Calculations on ZrTiInN (space group P-6m2) (under biaxial strain of -0.75% in the (0001) plane) with MACE-MPA-0 (machine-learned potential) yield a volume of 15.8 Å³/atom.
Calculations on W2TeO9 (space group P-3m1) with PET-OMAD-S (machine-learned potential) yield a volume of 14.0 Å³/atom.
Calculations on CoCu₂Ni (space group P3m1) with PET-OMat-S (machine-learned potential) yield a volume of 11.3 Å³/atom.
Calculations on In₂CS (space group P3m1) (under biaxial strain of +1% in the (0001) plane) with DFT (PBEsol) yield a volume of 20.9 Å³/atom.
Calculations on Mn₂AuAl (space group Pmmm) (under biaxial strain of +1.5% in the (001) plane) with DFT (PBEsol) yield a volume of 14.3 Å³/atom.
With PET-OMAD-S (machine-learned potential), we obtain for Ba₂LaNbO₆ (space group C2/m) a volume of 16.1 Å³/atom. Experimentally, it has a volume of 15.61 Å³/atom (300 K, diffraction).
With DFT (PBE), we obtain for 3R-InCuO₂ a volume of 14.2 Å³/atom. Experimentally, InCuO2 (R-3m) has a volume of 13.60 Å³/atom (diffraction).
With DFT (PBEsol), we obtain for Sc₃Ga₂N₅ (space group R-3m) a volume of 10.5 Å³/atom.
Calculations on SnSi₂Ge₃ (space group I-4m2) (under biaxial strain of +2% in the (001) plane) with GFN1-xTB (tight binding) yield a volume of 24.9 Å³/atom.
Calculations on WCrSiN (space group Pmm2) with SevenNet-0 (machine-learned potential) (remark: doubtful: it relaxed to a cell whose proportions differ from the given one's by over 8%) yield a volume of 12.1 Å³/atom.
Calculations on LaCuS₂ (space group P2₁/c) (under an applied pressure of 4 GPa) with PET-OMat-S+D3(BJ) (machine-learned potential) yield a volume of 18.9 Å³/atom. In experiments on LaCuS2 (P21/c) at ambient pressure, the volume is 20.70 Å³/atom (diffraction).
With DFT (PBE), we obtain for Nb2AsP (space group Imm2) (-0.5% biaxial strain in the (001) plane) a volume of 16.7 Å³/atom.
Calculations on rutile-type silica (under uniaxial strain of +4.5% in the [110] direction) with BKS (force field) yield a volume of 7.8 Å³/atom. In the lab, unstrained SiO2 (P42/mnm) shows a volume of 7.77 Å³/atom (diffraction).
Calculations on TiTaC₂ (space group Pmm2) with DFT (PBE) yield a volume of 11.3 Å³/atom.
With DFT-LDA, we obtain for CuGa5Se8 (space group F-43m) a volume of 20.8 Å³/atom.
Calculations on Zr₂Fe (space group I4/mcm) with MS2 yield a volume of 18.4 Å³/atom. As measured, it has a volume of 19.01 Å³/atom (diffraction).
Calculations on In₄PAs₃ (space group R3m) (under an applied pressure of 1 GPa) with DFT (PBEsol) yield a volume of 27.1 Å³/atom.
Calculations on copper(I) bromide-V (under an applied pressure of 4 GPa) with GFN1-xTB (tight binding) yield a volume of 20.6 Å³/atom. Measurements on CuBr (F-43m) at ambient pressure find a volume of 23.03 Å³/atom (diffraction).
With rev-vdW-DF2, we obtain for PtAsF (space group P3m1) (at 2 GPa) a volume of 16.2 Å³/atom.
With rev-vdW-DF2, we obtain for GePbC₂ (space group P-6m2) a volume of 18.2 Å³/atom.
Calculations on InPbTe₂ (space group P4/mmm) with AM05 yield a volume of 31.9 Å³/atom.
With SevenNet-0 (machine-learned potential), we obtain for WTiO₄ (space group Cmmm) (remark: doubtful: it relaxed to a cell whose proportions differ from the given one's by over 8%) a volume of 11.6 Å³/atom.
With DFT (PBEsol), we obtain for PbRuPAs (space group P3m1) a volume of 23.0 Å³/atom.
Calculations on Zr2WMoS8 (space group Pm) (+3% biaxial strain in the (001) plane) with PBE+D3(BJ) yield a volume of 19.8 Å³/atom.